Computed values

At the DFT-r2SCAN level, MoN [Pnma, no. 62] shows an a-axis length of 5.616 Å, a b lattice parameter of 2.854 Å, a c-axis length of 5.020 Å, a volumetric mass density of 9.078 g/cm3 and a mean nearest-neighbour (NN) spacing of 2.145 Å. Measurements on MoN (hexagonal) find a density of 9.18 g/cm³ (theoretical density).
At the DFT-PBEsol level, In3GaAl2Sb6 [Pmm2, no. 25] shows an a-axis length of 4.473 Å, a b lattice parameter of 13.43 Å, a c-axis length of 6.323 Å, a volumetric mass density of 5.241 g/cm3 and a mean nearest-neighbour (NN) spacing of 2.708 Å.
According to DFT-r2SCAN, ordered Ta0.5Nb0.5W [Fm-3m, no. 225] has an a-axis length of 6.454 Å, a volumetric mass density of 15.85 g/cm3 and a mean nearest-neighbour (NN) spacing of 2.794 Å.
At the DFT-HSE06 level, MnZn2CoSe4 [P-42m, no. 111] shows an a-axis length of 5.797 Å, a c-axis length of 5.783 Å, a volumetric mass density of 4.790 g/cm3, a mean nearest-neighbour (NN) spacing of 2.519 Å, a d_min(Se–first shell) of 2.511 Å and a longest Se bond length in the first coordination shell of 2.545 Å.
According to DFT-r2SCAN, MoFe4 [I4/m, no. 87] (remark: doubtful) has an a-axis length of 6.494 Å, a c-axis length of 2.930 Å, a volumetric mass density of 8.581 g/cm3 and a mean nearest-neighbour (NN) spacing of 2.502 Å.
According to DFT-r2SCAN, Hf3Si2 [P4/mbm] (-1% biaxial strain in the (001) plane) has an a-axis length of 6.929 Å, a c-axis length of 3.691 Å, a volumetric mass density of 11.09 g/cm3, a mean nearest-neighbour (NN) spacing of 2.603 Å, a d_min(Si–first shell) of 2.423 Å and a longest Si bond length in the first coordination shell of 2.786 Å. As measured, unstrained Hf3Si2 (P4/mbm) has a = 6.988, c = 3.675 Å (X-ray diffraction). As measured, unstrained Hf3Si2 (U3Si2 type, P4/mbm) has a density of 10.92 g/cm³.
According to HSE06+D3, hcp Ar has an a-axis length of 3.916 Å, a c-axis length of 6.397 Å, a volumetric mass density of 1.562 g/cm3, a mean nearest-neighbour (NN) spacing of 3.916 Å, a d_min(Ar–first shell) of 3.916 Å and a longest Ar bond length in the first coordination shell of 3.917 Å. In experiments on Ar (P63/mmc), a = 3.76, c = 6.141 Å (hcp, below -189.40 C). In experiments on Ar (fcc, Fm-3m), the density is 1.77 g/cm³.
According to DFT-r2SCAN, YAlO2S [P4mm, no. 99] has an a-axis length of 3.648 Å, a c-axis length of 5.473 Å, a volumetric mass density of 4.102 g/cm3 and a mean nearest-neighbour (NN) spacing of 2.049 Å.
At the DFT-PBEsol level, EuMnSbF [Pmmn, no. 59] (external pressure of 1.5 GPa) shows an a-axis length of 4.083 Å, a b lattice parameter of 4.130 Å, a c-axis length of 9.030 Å, a volumetric mass density of 7.583 g/cm3, a mean nearest-neighbour (NN) spacing of 2.543 Å and a d_min(F–first shell) of 2.465 Å.
According to DFT-HSE06, AuLiCuPSe4 [I-4, no. 82] (uniaxially strained by +1.5% along [001]) has an a-axis length of 5.726 Å, a c-axis length of 10.97 Å, a volumetric mass density of 5.671 g/cm3, a mean nearest-neighbour (NN) spacing of 2.345 Å, a d_min(Cu–first shell) of 2.430 Å and a longest Cu bond length in the first coordination shell of 2.430 Å.
At the DFT-r2SCAN level, kesterite Cu2ZnSnSe4 (external pressure of 6 GPa) shows an a-axis length of 5.553 Å, a c-axis length of 11.09 Å, a volumetric mass density of 6.087 g/cm3, a mean nearest-neighbour (NN) spacing of 2.376 Å, a d_min(Sn–first shell) of 2.533 Å and a longest Sn bond length in the first coordination shell of 2.533 Å. When Cu2ZnSnSe4 (tetragonal, I-4) is measured, the density is 5.657 g/cm³ (single crystal, grown by chemical transport, X-ray density). When Cu2ZnSnSe4 (tetragonal, I-4) at ambient pressure is measured, a = 5.694 Å.
At the DFT-PBEsol level, Pb3SnS3Se [R3m, no. 160] shows an a-axis length of 4.180 Å, a c-axis length of 40.97 Å, a volumetric mass density of 7.355 g/cm3 and a mean nearest-neighbour (NN) spacing of 2.937 Å.